Calculated properties

We ran r²SCAN0 on hexagonal Cs$_{2}$Zn$_{2}$AsP (#187) and found that its calculated band gap is 1.79 eV.
We ran DD-r²SCANH on triclinic C$_{5}$H$_{5}$N$_{3}$O (#2) and found that its calculated band gap is 5.76 eV.
When tetragonal ZrRh$_{6}$Al intermetallic (#123) is calculated with DFT (PBEsol), the calculated band gap is 0.00 eV.
When monoclinic strontium lead telluride (SrPb$_{5}$Te$_{6}$) (#12) (biaxial ε$_{∥}$ = -1.5%, (001) plane) is calculated with MS1, the calculated band gap is 1.06 eV.
When hexagonal lanthanum(III) chloride (LaCl$_{3}$) (#194) is calculated with revM06, the calculated band gap is 6.65 eV. Measurements on LaCl3 (P63/m) find a band gap of 7.0 eV.
We ran HISS on γ-molybdenum monocarbide (#187) and found that its calculated band gap is 0.00 eV. In experiments on MoC (NaCl type, Fm-3m), the band gap is 0 eV (a metal, no gap).
We ran DFT (PBEsol) on monoclinic Sc$_{6}$AsP$_{2}$Sb$_{3}$ (#12) and found that its calculated band gap is 0.00 eV.
We ran SOGGA on CdSn3Se4 (R-3m) (R3m order with 12% unlike pairs) and found that its calculated band gap is 0.00 eV.
When SnGeSe2 (Pmn21) (+1% uniaxial strain along [100]) is calculated with HSE06 hybrid DFT, the calculated band gap is 1.08 eV.
We ran M05 on ScGeIO6 (P312) (remark: doubtful: the cell's symmetry or starting geometry may have kept it from a lower structure) and found that its calculated band gap is 3.69 eV.
We ran r²SCANh on triclinic C$_{12}$H$_{10}$Cl$_{2}$HgN$_{2}$O$_{4}$ (#2) (biaxial ε$_{∥}$ = -4.5%, (001) plane) and found that its calculated band gap is 3.46 eV.
When C6H8Cl2N2Pd (P2/c) (+2% biaxial strain in the (010) plane) is calculated with HSE06 hybrid DFT, the calculated band gap is 2.96 eV.
We ran HSE06 hybrid DFT on orthorhombic CdHg$_{4}$S$_{3}$Te$_{2}$ (#44) and found that its calculated band gap is 0.27 eV.
When orthorhombic lead titanium tin oxide (Pb$_{2}$TiSnO$_{6}$) (#25) (fixed Ba$_{2}$TiSnO$_{6}$ cell) is calculated with HSE06 hybrid DFT, the calculated band gap is 3.31 eV.
When CoCu15 (P-6m2) is calculated with r2SCAN meta-GGA, the calculated band gap is 0.00 eV.
When orthorhombic barium scandium copper selenide (BaScCuSe$_{3}$) (#63) (uniaxially strained by +3% along [100]) is calculated with r2SCAN meta-GGA, the calculated band gap is 1.00 eV.
We ran r2SCAN meta-GGA on rhombohedral barium vanadium chloride (BaVCl$_{6}$) (#148) and found that its calculated band gap is 0.43 eV.
When Co4AlB (I422) (spins parallel) is calculated with SOGGA, the calculated band gap is 0.00 eV.
When cubic Cu$_{4}$As$_{6}$N$_{12}$O (#217) (pressurized to 3 GPa) is calculated with HSE06 hybrid DFT, the calculated band gap is 0.00 eV.
We ran vdW-DF-cx on monoclinic lutetium indium chloride (LuInCl$_{6}$) (#15) and found that its calculated band gap is 3.76 eV.
We ran SOGGA on SnWMoS6 (P3m1) and found that its calculated band gap is 0.00 eV.
We ran HSE06@PBE on rhombohedral zinc hafnium oxide (ZnHfO$_{3}$) (#148) (pressurized to 6 GPa) and found that its calculated band gap is 6.01 eV.
When monoclinic niobium tungsten selenide (NbWSe$_{5}$) (#11) (biaxial ε$_{∥}$ = +2.4%, (100) plane) is calculated with HSE06 hybrid DFT, the calculated band gap is 0.00 eV.
We ran HSE06 hybrid DFT on rhombohedral Al$_{2}$V$_{3}$Mo$_{2}$ intermetallic (#166) and found that its calculated band gap is 0.00 eV.